First-principles data

CdZn3S3Te in P3m1
functional: r2SCAN0
calculated band gap: 2.1 eV

ZnGaNO in Pmc2₁, orthorhombic
functional: AM05
volume per atom: 12 A^3/atom

wurtzite indium arsenide
functional: GGA-PBEsol
lowest zone-centre optic mode frequency (negative when imaginary): 36.90 cm^-1
mean phonon thermal conductivity κph at a temperature of 300 K: 20.68 W m-1 K-1
κL (⊥ c, 300 K): 19.81 W m-1 K-1
lattice contribution to the c-axis thermal conductivity at 300 K: 22.41 W m-1 K-1
average κL at 300 K (isotopically pure): 20.71 W m-1 K-1
expt.: InAs (P63mc): thermal conductivity = 14 W/(m K) (nanostructure, 70 nm, along c, 295 K, 3-omega on suspended single nanowires)

NaScCuAgCl6 in R3
functional: LDA
remark: doubtful: it includes the strain energy of another functional's geometry
ΔEf: -1.5 eV per atom

dichlorodifluoromethane (CCl₂F₂) in Fdd2, orthorhombic
functional: r2SCAN+D3(BJ)
unit-cell parameter a: 10.26 Å
length of lattice vector b: 14.96 Å
c lattice constant: 5.090 Å
mass per unit volume: 2.056 g cm⁻³
average nearest-neighbour interatomic distance: 1.506 Å
d_min(F–first shell): 1.335 Å
expt.: a = 10.168, b = 14.964, c = 5.1 Å (1.5 K, powder neutron diffraction, on the paper's own axes)

Mg₂CdZnO₄ in P4̄m2, tetragonal, uniaxial [001] strain of -1%
functional: SevenNet-0 (machine-learned potential)
volume per atom: 13 A^3/atom

PtSiS in Pca21
functional: HSE06
calculated band gap: 1.8 eV

Na₂LiTaS₄ in P4̄2m, tetragonal
functional: GGA-PBEsol
volume per atom: 36 A^3/atom

AuBiAs in P3m1
functional: SevenNet-l3i5 (machine-learned potential)
lowest zone-centre optic mode frequency (negative when imaginary): 32.09 cm^-1

Cu2WBr6 in R-3
functional: rVV10
remark: without LO-TO splitting
highest-frequency Γ mode without LO–TO splitting: 199 cm^-1

copper niobate (CuNb₂O₆) in P1̄, triclinic
functional: GGA-PBEsol
remark: not the ground state
θD from elastic constants: 447.9 K

Al₄NAs₃ in Amm2, orthorhombic, under biaxial strain of +1.5% in the (001) plane
functional: r²SCAN
unit-cell parameter a: 3.840 Å
length of lattice vector b: 7.718 Å
c lattice constant: 10.48 Å
mass per unit volume: 3.705 g cm⁻³
average nearest-neighbour interatomic distance: 2.197 Å
d_min(N–first shell): 1.973 Å

PtNiGe₂Si₂ in R3̄m, rhombohedral, uniaxial [0001] strain of +2.4%
functional: MACE-MPA-0 (machine-learned potential)
energy relative to the unstrained structure: 2.819 meV/atom
applied uniaxial stress (σ > 0 for tension): 2.412 GPa

BeAg₂Br₄ in I4̄2m, tetragonal
functional: GFN1-xTB (tight binding)
orientationally averaged effective hole mass (harmonic average): 1.647 m₀
GH: 4.16 GPa
E_Hill: 11.59 GPa
elastic stiffness constant C11: 19.04 GPa
elastic stiffness constant C12: 14.54 GPa
elastic stiffness constant C13: 18.56 GPa

Ta₅Mo in P3̄m1, trigonal
functional: EAM (force field)
GH: 75.11 GPa
E_Hill: 200.6 GPa
elastic stiffness constant C11: 312.4 GPa
elastic stiffness constant C12: 154.6 GPa
elastic stiffness constant C13: 142.2 GPa
elastic stiffness constant C33: 321.6 GPa

CdHg₂Zn₂Se₅ in I4̄m2, tetragonal
functional: TASK
CBM effective mass: 0.10 m₀

TiCr₅Se₆ in P3̄1m, trigonal
functional: GGA-PBEsol
remark: doubtful: the cell and its end members may not have kept one structure
alloy formation enthalpy from the P63/mmc parent compounds TiSe and CrSe: 12.56 meV/atom

Rb₂PdF₅ in P4/mmm, tetragonal, at 2.5 GPa
functional: HSE12s
calculated band gap: 0.0 eV

Ge₂Sn₄Se₅Te in P3m1, trigonal, under biaxial strain of -1% in the (112̄0) plane
functional: r²SCAN
strain along the (112̄0) plane normal: 0.545 %

Ti5Si in R32
functional: r2SCAN+rVV10
DOS near EF (about ±0.2 eV): 0.796 states/eV per atom

Al3GaO4 in P1
functional: RPA@r2SCAN
ΔEf: -2.5 eV per atom

Ge₃P₄ in Fd3̄m, cubic
functional: mTASK
DOS near EF (about ±0.4 eV): 0.391 states/eV per atom

LaScIn₂O₆ in R3̄, rhombohedral, uniaxial [112̄0] strain of -1.6%
functional: SevenNet-l3i5+D3(BJ) (machine-learned potential)
energy relative to the unstrained structure: 1.935 meV/atom
applied uniaxial stress (σ > 0 for tension): -2.529 GPa

Zr₃CuAu₂Ga₃Sn₃ in P1̄, triclinic
functional: LDA
remark: doubtful: it includes the strain energy of another functional's geometry
ΔEf: -0.5 eV per atom

GaAl₃As₃Sb in P3m1, trigonal, under biaxial strain of +2.4% in the (0001) plane
functional: GGA-PBEsol
energy relative to the unstrained structure: 12.07 meV/atom
mean in-plane stress σ∥ (positive = tensile): 3.177 GPa

CaPb2SnTe4 in P2/m
functional: HSE06
d_min(Pb–first shell): 3.260 Å
first-shell Pb bond distance (max.): 3.267 Å

LaTeF in P63/mmc
functional: PBEsol+SOC
CBM effective mass: 0.25 m₀

SnSi₆C₇ in I4̄m2, tetragonal
functional: MGGAC
CBM effective mass: 0.30 m₀

Cs2KRbCa4Sb4 in I4mm, -1% uniaxial strain along [100]
functional: r²SCAN
calculated minimum direct band gap: 1.958 eV

vacancy-ordered double perovskite rubidium hexachlorotitanate in Fm3̄m, cubic
functional: HSE06
calculated band gap: 3.5 eV

VCrIr₃Mn₃ in P6̄m2, hexagonal
functional: HISS
remark: doubtful: a missing or small moment may come from starting with too little spin, or none
DOS near EF (about ±0.2 eV): 0.497 states/eV per atom

ordered Mg₀.₅Zn₀.₅S in I4̄2d, tetragonal, at 4 GPa
functional: LDA
calculated band gap: 2.8 eV